DFT results

Crystal & Space group & Case & Functional & Remark & Result & experimental value \\
\hline
NaLiTaNbO6 & R3 & - & r2SCAN & - & volume per atom 11 A^3/atom & - \\
(110)-oriented tetragonal BeZnO$_2$ surface & I$\bar{4}$2d & slab thickness = 4.6 Å & PBE & - & CBM depth below vacuum 3.5 eV & - \\
Sr2CuO2I2 & I4/mmm & sheet, 2 layers & PBE+D3 & - & E$_{vac}$ − E$_F$ 5.9 eV & - \\
(11$\bar{2}$0)-oriented trigonal Pd$_2$AgSn$_2$ surface & P3m1 & slab thickness = 6.7 Å & PBE & doubtful: it includes the strain energy of another functional's geometry & surface energy σ 0.8 J m-2 & - \\
rhombohedral Bi$_2$Te$_3$ & R$\bar{3}$m & nanosheet, 2L & PET-OMAD-S+D3(BJ) (machine-learned potential) & - & cleaving energy 0.7 J m-2 & - \\
(001)-oriented monoclinic FeAs$_4$ surface & C2/c & slab thickness = 14.8 Å & PET-OMat-S (machine-learned potential) & - & surface energy σ 0.5 J m-2 & - \\
GaAl2P3 & Imm2 & - & PET-OMAD-S+D3(BJ) (machine-learned potential) & - & volume per atom 20 A^3/atom & - \\
xenotime YPO4 & I41/amd & - & PBEsol & - & volume per atom 12 A^3/atom & volume = 11.90 Å³/atom (diffraction) \\
(010)-oriented monoclinic Al$_2$GeSiO$_7$ surface & Cm & slab thickness = 11.8 Å & WC & - & valence band maximum below the vacuum level 7.1 eV & - \\
(110)-oriented β-Sn surface & I4$_1$/amd & slab thickness = 4.1 Å & PBEsol & - & mean density of states in a window of roughly ±0.2 eV centred on E$_F$ 0.566 states/eV per atom & - \\
(11$\bar{2}$0)-oriented rhombohedral ScGaN$_2$ surface & R$\bar{3}$m & slab thickness = 4.7 Å & PBEsol & - & valence band maximum below the vacuum level 3.9 eV & - \\
zinc-blende BeSe & F$\bar{4}$3m & - & r2SCAN & - & mean high-frequency relative permittivity 5.570; static refractive index n(0) averaged over directions 2.360; optical anisotropy Δn (n$_e$ − n$_o$) 0.000 & electronic permittivity = 6.1 \\
tetragonal RuNiCu & I4mm & - & MACE-MPA-0 (machine-learned potential) & without LO-TO splitting & highest Γ-point phonon frequency 216 cm-1 & - \\
rhombohedral MgPtO$_2$ & R$\bar{3}$m & - & PBE & without LO-TO splitting & highest Γ-point phonon frequency 726 cm-1 & - \\
(010)-oriented orthorhombic Ti$_2$N$_2$O surface & Cmc2$_1$ & slab thickness = 6.0 Å & MACE-MPA-0+D3(BJ) (machine-learned potential) & - & surface energy σ 1.5 J m-2 & - \\
zinc-blende GaSb & - & point defect Cd$_\text{Ga}$, 12.5% Cd doping & PBE & doubtful & total magnetic moment per cell 0.000 μB; maximum local spin moment 0.000 μB & - \\
orthorhombic KSn$_2$Cl$_5$ & Fmmm & point defect v$_\text{Cl}$[0] (4-fold site), calculated in a cell of 32 atoms & PBEsol0 & doubtful: the cell's symmetry or starting geometry may have kept it from a lower structure & computed width of the largest electronic gap close to E$_F$ 3.240 eV; computed E$_{LUMO}$ − E$_{HOMO}$ 0.460 eV; total magnetic moment per cell 1 μB; maximum local spin moment 0.175 μB & - \\
2H-SiC & P63mc & As substituting for C, 1 in 24 & SCAN & doubtful & total magnetic moment per cell 0.271 μB; maximum local spin moment 0.004 μB & - \\
HfNbCN & R3m & (11-20) surface, 4.8 Å film & PET-OMat-S (machine-learned potential) & - & surface energy σ 2.8 J m-2 & - \\
(100)-oriented monoclinic RbAuI$_3$ surface & C2/m & slab thickness = 17.6 Å & HSE06@PBE & - & valence band maximum below the vacuum level 5.6 eV & - \\
(110)-oriented L10 FePd surface & P4/mmm & slab thickness = 11.5 Å & PBE & - & average nearest-neighbour interatomic distance 2.627 angstrom; film thickness t from the outermost nuclear positions 9.649 angstrom; minimum distance between any two atoms 2.567 angstrom & - \\
(110)-oriented orthorhombic PdNi$_3$ surface & Pmmm & slab thickness = 4.1 Å & PBEsol & - & mean density of states in a window of roughly ±0.2 eV centred on E$_F$ 1.896 states/eV per atom; spin polarization near the Fermi level -77.94 %; maximum local spin moment 0.803 μB & - \\
rhombohedral NiO & R$\bar{3}$m & point defect v$_\text{Ni}$[0], calculated in a cell of 28 atoms & AM05 & - & total magnetic moment per cell 0.000 μB; maximum local spin moment 1.192 μB & - \\
tetragonal NiGa$_2$Se$_4$ & I$\bar{4}$2m & - & PET-OMat-S (machine-learned potential) & - & volume per atom 24 A^3/atom & - \\